At the LDA level, CsNa₂ intermetallic [No. 194] shows a density of 2.050 g/cm³, a mean distance to the nearest neighbour of 3.867 Å, a lattice constant a of 7.279 Å, a lattice constant c of 12.63 Å and a mean distance from the Na site to its 6 nearest neighbours of 3.713 Å.
At the PET-OMat-S (machine-learned potential) level, In2Si2O7 [C2/m] (+1.5% biaxial strain in the (100) plane) shows a volume of 13 Å³ per atom. As measured, unstrained In2Si2O7 (C2/m) has a volume of 11.89 Å³/atom (300 K, diffraction).
At the PBE level, LaOH [No. 70] (at 6 GPa) shows a longest distance from H to its first shell of neighbours of 2.338 Å and a change in volume of -6.224 %.
According to PBEsol, La2GaAlO6 [P4/mbm] has a volume of 11 Å³ per atom.
According to HSE06@PBE, lanthanum yttrium oxide (LaYO₃) [No. 164] (+1.6% biaxial strain in the (0001) plane, other dimensions held) has a theoretical band gap of 5.7 eV.
At the PET-OMAD-S (machine-learned potential) level, titanium tungsten nitride (TiWN₂) [No. 166] (at 16 GPa) shows a volume of 9 Å³ per atom.
According to LDA, CuAu-ordered GaInSb₂ [No. 115] has a volume of 30 Å³ per atom.
At the PBEsol level, NbV2MoO6 [R3] (remark: doubtful) shows a largest spin moment on one atom of 1.572 μB.
At the PET-OMat-S (machine-learned potential) level, 2H-WS2 [P63/mmc] (remark: doubtful: it includes the strain energy of another functional's geometry) shows a formation energy of -0.8 eV per atom. Experiment gives it a formation enthalpy of -259.4 kJ/mol (C7, 298.15 K).
According to r2SCAN, CdGa₂Bi₂ intermetallic [No. 65] (on the lattice of CdAl2Bi2) has a density of states within about 0.2 eV of the Fermi level of 0.480 states/eV per atom.
At the r2SCAN level, tantalum vanadium carbide (TaV₃C₄) [No. 221] shows a density of states within about 0.2 eV of the Fermi level of 0.530 states/eV per atom, a shear modulus (Hill average) of 229.8 GPa, a Young's modulus (Hill average) of 556.1 GPa, an elastic constant C11 of 684.0 GPa, an elastic constant C12 of 137.5 GPa and an elastic constant C44 of 204.7 GPa.
At the GFN1-xTB (tight binding) level, tin germanide (SnGe) [No. 186] shows a shear modulus (Hill average) of 23.21 GPa, a Young's modulus (Hill average) of 62.21 GPa, an elastic constant C11 of 97.83 GPa, an elastic constant C12 of 51.17 GPa, an elastic constant C13 of 43.65 GPa and an elastic constant C33 of 112.8 GPa.
At the PBE level, a sheet of SnSe2 shows a lowest optical phonon at the zone centre (negative if imaginary) of -85.81 cm⁻¹.
According to LDA, TaNb3C2N2 [R-3m] (remark: doubtful: it includes the strain energy of another functional's geometry) has a formation energy of -1.2 eV per atom.
According to SevenNet-0+D3(BJ) (machine-learned potential), copper scandium aluminum oxide (Cu₂ScAlO₄) [No. 12] has a lowest optical phonon at the zone centre (negative if imaginary) of 95.96 cm⁻¹.
At the MS2 level, Ga₂CS [No. 160] (-2% uniaxial strain along [0001]) shows a volume of 16 Å³ per atom.